DFT results

| crystal | space group | case | theory | remark | result | measured |
|---|---|---|---|---|---|---|
| HfZr₂TiSi₄ | Pm, monoclinic | - | PBEsol | - | mean density of states in a window of roughly ±0.2 eV centred on EF 0.267 states/eV per atom | - |
| HfZn₂Ga | P4/mmm, tetragonal | - | LDA | - | mean density of states in a window of roughly ±0.2 eV centred on EF 0.275 states/eV per atom; average vF 7.229 10⁵ m/s | - |
| HgCdOSe | P3m1, trigonal | on the lattice of HgZnOSe | PBEsol | - | mean density of states in a window of roughly ±0.2 eV centred on EF 0.268 states/eV per atom; average vF 2.696 10⁵ m/s | - |
| Mn₃Co₃Sn₂ | P4̄m2, tetragonal | - | LDA | - | mean density of states in a window of roughly ±0.2 eV centred on EF 1.406 states/eV per atom; spin polarisation of the electronic states near the Fermi level -31.46 %; max. atomic spin moment ms 2.665 μ_B | - |
| MnTe | P63/mmc | +1% biaxial strain in the (11-20) plane | PBE+rVV10L | doubtful | mean density of states in a window of roughly ±0.2 eV centred on EF 0.327 states/eV per atom | - |
| CoPd | P3̄m1, trigonal | - | PBE | - | mean density of states in a window of roughly ±0.2 eV centred on EF 0.866 states/eV per atom; average vF 3.700 10⁵ m/s; spin polarisation of the electronic states near the Fermi level -59.04 %; max. atomic spin moment ms 1.859 μ_B; direction-averaged Drude plasma frequency 5.988 eV; Drude plasma frequency for light polarized in the basal plane 6.423 eV | Co0.5Pd0.5 (alloy, Fm-3m): ordered moment 1.97 μB (for Co, magnetic diffuse neutron scattering) |
| Cd₄CoSe₅ | R3m, rhombohedral | at 2 GPa | LDA | - | mean density of states in a window of roughly ±0.2 eV centred on EF 0.422 states/eV per atom; spin polarisation of the electronic states near the Fermi level -60.22 %; max. atomic spin moment ms 2.050 μ_B | - |
| rammelsbergite (NiAs₂) | - | +1.6% biaxial strain in the (001) plane | PBE | - | mean density of states in a window of roughly ±0.2 eV centred on EF 0.428 states/eV per atom; E(ε) − E(0) 5.071 meV/atom; mean biaxial stress (tension positive) 2.925 GPa | - |
| ZrN | P6₃/mmc, hexagonal | +1% uniaxial strain along [0001], other dimensions held | PBEsol | - | mean density of states in a window of roughly ±0.2 eV centred on EF 0.395 states/eV per atom; average vF 4.543 10⁵ m/s; E(ε) − E(0) 2.200 meV/atom; uniaxial stress (+ tensile, − compressive) 5.614 GPa | - |
| TaW₆Mo | P2/m, monoclinic | +2% biaxial strain in the (001) plane, other dimensions held | r2SCAN | - | mean density of states in a window of roughly ±0.2 eV centred on EF 0.388 states/eV per atom | - |
| Ti₂TaNbRu₄ | P4/mmm, tetragonal | +1.6% biaxial strain in the (001) plane | PBE | doubtful | mean density of states in a window of roughly ±0.2 eV centred on EF 0.829 states/eV per atom; E(ε) − E(0) 7.495 meV/atom | - |
| FeCoPt | Imm2, orthorhombic | - | PBEsol | - | mean density of states in a window of roughly ±0.2 eV centred on EF 1.112 states/eV per atom; average vF 2.738 10⁵ m/s; spin polarisation of the electronic states near the Fermi level -63.71 %; max. atomic spin moment ms 2.719 μ_B; direction-averaged Drude plasma frequency 5.651 eV; ρ × λ (directional average) 7.293 10⁻¹⁶ Ω m² | - |
| AlSn | P6̄m2, hexagonal | -3% uniaxial strain along [0001] | WC | - | mean density of states in a window of roughly ±0.2 eV centred on EF 0.386 states/eV per atom | - |
| AgInSn₂ | P6̄m2, hexagonal | -3% uniaxial strain along [11-20] | LDA+SOC | - | mean density of states in a window of roughly ±0.2 eV centred on EF 0.460 states/eV per atom | - |
| Ta₂Nb₄CN₂ | C2, monoclinic | +1% uniaxial strain along [001] | SCAN | - | mean density of states in a window of roughly ±0.2 eV centred on EF 0.308 states/eV per atom | - |
| SnSi₄Ge₅ | R3m, rhombohedral | -3% biaxial strain in the (0001) plane, other dimensions held | LDA | - | mean density of states in a window of roughly ±0.2 eV centred on EF 0.094 states/eV per atom | - |